Calculated properties

Calculations on β-oxygen in R3̄m with r2SCAN+D3(BJ) yield a mass density of 1.457 g/cc and a mean nearest-neighbor separation of 1.207 Å. Experiment gives O (R-3m) a density of 1.495 g/cm³ (β, crystallographic).
With r2SCAN+D3(BJ), we obtain for Sb10Te3 in R-3m a mass density of 6.544 g/cc, a mean nearest-neighbor separation of 2.965 Å, a length of lattice vector a of 4.316 Å, a cell parameter along the c axis of 75.52 Å and a mean radius of the first coordination shell around the antimony site of 2.974 Å. As measured, it has a = 4.289, c = 75.51 Å (293 K, diffraction).
With r2SCAN, we obtain for O₈PbSrV₂ in P3̄ a mass density of 4.638 g/cc, a mean nearest-neighbor separation of 1.818 Å, a length of lattice vector a of 5.514 Å, a cell parameter along the c axis of 7.134 Å and a mean distance between the lead site and the 6 closest atoms of 2.140 Å.
Calculations on Pt7AuSn in Imm2 with PBEsol yield a mass density of 19.80 g/cc, a mean nearest-neighbor separation of 2.780 Å, a length of lattice vector a of 3.974 Å, a lattice parameter b of 8.434 Å, a cell parameter along the c axis of 8.415 Å and a mean distance between the gold site and the 12 closest atoms of 2.819 Å.
Calculations on plutonium monoantimonide in P4/mmm with PBEsol yield a mass density of 12.17 g/cc, a mean nearest-neighbor separation of 3.217 Å, a length of lattice vector a of 3.450 Å, a cell parameter along the c axis of 4.194 Å and a minimum pair distance r_min around Pu sites of 3.217 Å. As measured, PuSb (fcc, Fm-3m) has a density of 9.86 g/cm³.
With PBEsol, we obtain for Ag₂TiV₃Zr₆ in Pmm2 (remark: doubtful) a mass density of 7.224 g/cc and a mean nearest-neighbor separation of 2.838 Å.
With r2SCAN, we obtain for lead hafnate in P4mm (remark: doubtful) a mass density of 10.19 g/cc, a mean nearest-neighbor separation of 2.138 Å, a cell parameter along the c axis of 4.183 Å and a mean distance between the hafnium site and the 6 closest atoms of 2.077 Å.
Calculations on CF₃I₃Sn in C2/m with rVV10 yield a mass density of 3.933 g/cc, a mean nearest-neighbor separation of 1.986 Å, a length of lattice vector a of 14.40 Å, a lattice parameter b of 9.592 Å, a cell parameter along the c axis of 7.363 Å and a ∠(a, c) of the conventional cell of 109.2 °.
Calculations on GeSi₂Sn₃ in C222₁ with HSE06 yield a mass density of 4.865 g/cc, a mean nearest-neighbor separation of 2.609 Å, a length of lattice vector a of 6.044 Å, a lattice parameter b of 18.13 Å and a cell parameter along the c axis of 6.043 Å.
Calculations on B₄C₄CaSr in P4/mcc with HSE06 yield a mass density of 3.229 g/cc, a mean nearest-neighbor separation of 1.788 Å, a length of lattice vector a of 5.364 Å and a cell parameter along the c axis of 7.826 Å.
Calculations on HgPb₃S₂Se₂ in R3m with r2SCAN yield a mass density of 6.331 g/cc, a mean nearest-neighbor separation of 2.748 Å, a length of lattice vector a of 4.210 Å, a cell parameter along the c axis of 53.54 Å and a mean distance between the lead site and the 4 closest atoms of 2.960 Å.
Calculations on magnesium metal in I4/mmm with PBEsol yield a mass density of 1.796 g/cc, a mean nearest-neighbor separation of 3.085 Å, a length of lattice vector a of 3.663 Å, a cell parameter along the c axis of 3.350 Å and a mean distance between the magnesium site and the 8 closest atoms of 3.085 Å. Experimentally, Mg (P63/mmc) has a density of 1.74 g/cm³ (cast).
Calculations on BiGa₂Sb in Pmm2 with r2SCAN yield a mass density of 6.417 g/cc, a mean nearest-neighbor separation of 2.693 Å, a length of lattice vector a of 4.419 Å, a lattice parameter b of 4.419 Å and a cell parameter along the c axis of 24.92 Å.
Calculations on BaHgZn₂ in R3m with r2SCAN yield a mass density of 7.324 g/cc, a mean nearest-neighbor separation of 2.895 Å, a length of lattice vector a of 4.535 Å, a cell parameter along the c axis of 17.90 Å and a mean distance between the mercury site and the 6 closest atoms of 2.827 Å.
With HSE06, we obtain for AgAuBr₆Na₈ in Immm a mass density of 3.633 g/cc, a mean nearest-neighbor separation of 2.997 Å, a length of lattice vector a of 8.474 Å, a lattice parameter b of 8.604 Å, a cell parameter along the c axis of 12.14 Å and a mean distance between the sodium site and the 6 closest atoms of 3.025 Å.
With r2SCAN, we obtain for Al₂C₅Mo₂W in R3m a mass density of 8.041 g/cc, a mean nearest-neighbor separation of 2.137 Å, a length of lattice vector a of 3.044 Å, a cell parameter along the c axis of 37.81 Å and a mean distance between the aluminum site and the 6 closest atoms of 2.163 Å.
Calculations on Ir₇Ni in Fm3̄m (+3% uniaxial strain along [110]) with PBEsol yield a mass density of 20.88 g/cc, a mean nearest-neighbor separation of 2.682 Å, a shortest Ni–neighbor distance in the first coordination shell of 2.682 Å, a maximum first-shell Ni–neighbour separation r_max of 2.770 Å and a mean ε_trans of -0.733 %.
Calculations on Al₅As₂Bi₂N in R3m with r2SCAN yield a mass density of 5.049 g/cc, a mean nearest-neighbor separation of 2.358 Å, a length of lattice vector a of 4.026 Å, a cell parameter along the c axis of 50.37 Å and a mean distance between the bismuth site and the 4 closest atoms of 2.658 Å.
Calculations on V3IrGaTe8 in R3m with PBEsol yield a mass density of 7.734 g/cc, a mean nearest-neighbor separation of 2.583 Å, a length of lattice vector a of 7.584 Å, a cell parameter along the c axis of 18.57 Å and a mean distance between the iridium site and the 6 closest atoms of 2.718 Å.
With r2SCAN+rVV10, we obtain for Cr₂MoS₂Se₄ in P3m1 a mass density of 5.571 g/cc, a mean nearest-neighbor separation of 2.410 Å, a length of lattice vector a of 3.189 Å, a cell parameter along the c axis of 19.63 Å and a mean distance between the chromium site and the 6 closest atoms of 2.412 Å.
With PBEsol, we obtain for BeZnTe2 in Pm (Pm order with 50% unlike pairs) a mass density of 5.520 g/cc, a mean nearest-neighbor separation of 2.486 Å, a length of lattice vector a of 6.771 Å, a lattice parameter b of 8.234 Å, a cell parameter along the c axis of 7.115 Å and a ∠(a, c) of the conventional cell of 90.00 °.
Calculations on AlCu₂Se₄Tl in Ama2 with r2SCAN yield a mass density of 5.899 g/cc, a mean nearest-neighbor separation of 2.422 Å, a length of lattice vector a of 8.079 Å, a lattice parameter b of 8.081 Å and a cell parameter along the c axis of 11.63 Å.
Calculations on lithium tetrachlorogallate in I4̄ with HSE06 yield a mass density of 2.062 g/cc.
Calculations on C₂SnTa₄Te in P6̄m2 with r2SCAN yield a mass density of 12.82 g/cc, a mean nearest-neighbor separation of 2.395 Å, a length of lattice vector a of 3.386 Å, a cell parameter along the c axis of 12.97 Å and a mean distance between the tellurium site and the 6 closest atoms of 2.921 Å.
With r2SCAN, we obtain for thallous sulfide in P3̄m1 a mass density of 7.664 g/cc, a mean nearest-neighbor separation of 2.932 Å, a length of lattice vector a of 4.185 Å, a cell parameter along the c axis of 6.296 Å and a mean distance between the sulfur site and the 6 closest atoms of 2.932 Å. Measurements on it find a = 4.05, c = 6.063 Å (diffraction). Measurements on Tl2S (hexagonal, R-3) find a density of 8 g/cm³.
Calculations on GeIr₃ in Pm3̄m with r2SCAN yield a mass density of 18.85 g/cc, a mean nearest-neighbor separation of 2.725 Å, a length of lattice vector a of 3.853 Å and a mean distance between the iridium site and the 12 closest atoms of 2.725 Å.
Calculations on AsSb₂SeY₄ in Cmmm with r2SCAN yield a mass density of 5.727 g/cc and a mean nearest-neighbor separation of 2.982 Å.
Calculations on AlGaIr₄Ni₂ in P4/mmm with PBEsol yield a mass density of 15.71 g/cc, a mean nearest-neighbor separation of 2.562 Å, a length of lattice vector a of 4.186 Å, a cell parameter along the c axis of 5.930 Å and a mean distance between the nickel site and the 8 closest atoms of 2.565 Å.
Calculations on Fe₄Ge₄ScSr in C2/m with PBEsol yield a mass density of 6.831 g/cc, a mean nearest-neighbor separation of 2.448 Å, a length of lattice vector a of 11.08 Å, a lattice parameter b of 3.903 Å, a cell parameter along the c axis of 7.737 Å and a ∠(a, c) of the conventional cell of 110.0 °.
Calculations on AlAs₄Ga₄P in R3m with r2SCAN yield a mass density of 4.749 g/cc, a mean nearest-neighbor separation of 2.424 Å, a length of lattice vector a of 3.978 Å, a cell parameter along the c axis of 48.73 Å and a mean distance between the aluminum site and the 4 closest atoms of 2.444 Å.
With r2SCAN, we obtain for PdPt₃Si₄ in Cc a mass density of 11.13 g/cc, a mean nearest-neighbor separation of 2.420 Å, a length of lattice vector a of 7.164 Å, a lattice parameter b of 11.20 Å, a cell parameter along the c axis of 6.969 Å and a ∠(a, c) of the conventional cell of 120.9 °.
With r2SCAN, we obtain for Au2NiSn in R3m a mass density of 12.91 g/cc, a mean nearest-neighbor separation of 2.574 Å, a length of lattice vector a of 4.296 Å, a cell parameter along the c axis of 13.79 Å and a mean distance between the nickel site and the 7 closest atoms of 2.605 Å.